Calculated properties

[rVV10] tantalum digermanide (space group P6₂22, no. 180), (0001) face, film 9.0 angstroms in thickness: work function = 4.47 eV
[DFT-PBE] B1 zinc(II) oxide, (001) face, film 4.3 angstroms in thickness: calculated smallest direct gap = 2.122 eV; vs observed: bulk ZnO (P63mc): band gap 3.2 eV (300 K)
[MACE-MPA-0 (machine-learned potential)] Na₂ThF₆ (sodium thorium fluoride) (space group P6̄2m, no. 189), neutral Na-site vacancy, 27-atom supercell, elemental reference states: formation energy = 5.19 eV
[DFT-PBE] CdZnSSe (space group P3m1, no. 156), Br at the S position (next to 4 Zn), 12.5% Br doping: lattice constant a = 4.159 Å, lattice constant c = 13.69 Å, mean distance from the doped site to its 4 nearest neighbours = 2.788 Å, change in volume per atom = 3.363 %
[DFT-PBE] rocksalt yttrium mononitride (space group Fm3̄m, no. 225), (001) face, film 9.7 angstroms in thickness: calculated smallest direct gap = 0.226 eV; vs observed: bulk YN (Fm-3m): smallest direct gap 1.45 eV (powder, optical absorption edge)
[DFT-PBEsol] intermetallic BaSrBi (space group Imm2, no. 44), (010) face, film 8.0 angstroms in thickness (remark: doubtful: it includes the strain energy of another functional's geometry): surface energy = 0.50 J/m²
[rev-vdW-DF2] germanium(IV) nitride (space group I4̄3d, no. 220), neutral N-site vacancy, 28-site supercell (remark: doubtful): net spin moment of the cell = 0.118 μB, largest spin moment on one atom = 0.009 μB
[DFT-r2SCAN] Nb₄C₅ (niobium carbide) (space group I4/m, no. 87): density of states within about 0.4 eV of the Fermi level = 0.373 states/eV per atom
[DFT-PBEsol] HfZr3O8 (space group Pmm2), Bi substituting for Zr (site 2 of 2), 1 in 6: net spin moment of the cell = 0.971 μB, largest spin moment on one atom = 0.173 μB
[DFT-r2SCAN] Sc₃AlN₄ (scandium aluminum nitride) (space group R3̄m, no. 166): lattice constant a = 3.111 Å, lattice constant c = 30.35 Å
[DFT-r2SCAN] Ga₂NAs (space group R3m, no. 160), (112̄0) face, film 3.6 angstroms in thickness: electron affinity = 3.41 eV
[DFT-PBEsol] AuCdSb (gold cadmium antimonide) (space group F4̄3m, no. 216), (110) face, film 11.8 angstroms in thickness: calculated band gap = 0.00 eV
[AM05] SnCuPF (space group P4/mmm): formation energy = -0.61 eV per atom
[revTPSS] In₂AlP₂As (space group P3m1, no. 156), (112̄0) face, film 8.3 angstroms in thickness: calculated band gap = 1.40 eV
[DFT (LDA)] Ti₆AlSiC₄ (space group P6̄m2, no. 187), neutral C-site vacancy (site 2 of 2), 48-site supercell: density of states within about 0.4 eV of the Fermi level = 0.371 states/eV per atom
[DFT-PBE] face-centered cubic gold, (001) face, film 8.3 angstroms in thickness: density of states within about 0.2 eV of the Fermi level = 0.315 states/eV per atom